Computed values

compound, space group, functional, volume [Å³ per atom], measured
Y3HfRu4, R-3m, DFT-r2SCAN, 19, -
wurtzite indium antimonide, -, r2SCAN+rVV10, 35, InSb (F-43m): volume = 33.98 Å³/atom (diffraction)
monoclinic Y8Zn2Ga intermetallic, C2/m, DFT-r2SCAN, 27, -
monoclinic CrFe2Rh2 intermetallic, C2/c, DFT-r2SCAN, 13, -
tetragonal Y2RuF2 (yttrium ruthenium fluoride), I4/mmm, DFT-r2SCAN, 16, -
orthorhombic FeNi2Zn intermetallic, Pmmm, DFT-r2SCAN, 11, -
monoclinic C12H14N2NiO4, C2/c, r2SCAN+rVV10, 9, -
Sr2AgCuO4, P4/mmm, DFT-r2SCAN, 14, -
orthorhombic CaLaY14 intermetallic, Amm2, DFT-r2SCAN, 34, -
orthorhombic Y2PdO4 (yttrium palladium oxide), Pbca, DFT-r2SCAN, 13, -
tetragonal Ra2PbO4 (radium lead oxide), I4/mmm, DFT-r2SCAN, 19, -
monoclinic Y2Au2In3 intermetallic, C2/m, DFT-r2SCAN, 23, -